* NbP (space group I41md, No. 109), (110) facet, 7.0 Å thick layer: vdW-DF-C09 work function φ 3.93 eV
* orthorhombic Sb2Se3: rVV10 volume 28.9 Å3/atom; vs measured: volume 26.92 Å³/atom (diffraction)
* ordered Sn0.125Ge0.875 (space group Pmm2, No. 25), Sb(Sn), 1-in-4 replacement: PBE (remark: doubtful) D(E) averaged from about 0.4 eV below to about 0.4 eV above E_F 0.128 states/eV per atom
* CaCu5-type LaCu5 (space group P6/mmm): PET-OMat-S (machine-learned potential) volume 15.9 Å3/atom
* In2Te2S (space group Cm, No. 8): r2SCAN D(E) averaged from about 0.4 eV below to about 0.4 eV above E_F 0.069 states/eV per atom
* In3P2Sb (space group I-4m2), (100) surface, 8.8 Å film: r²SCAN+D3(BJ) calculated direct gap E_g,dir 0.900 eV
* zinc-blende CdS (space group F-43m, No. 216), (110) facet, 10.3 Å thick layer: HSE06 IP 6.57 eV; vs measured: CdS (phase not stated): ionisation energy 6.7 eV (single crystal, (110) face, 1x1 surface)
* Al3P2As (space group Imm2, No. 44), (100) facet, 7.8 Å thick layer: HSE06@PBE calculated band gap 2.05 eV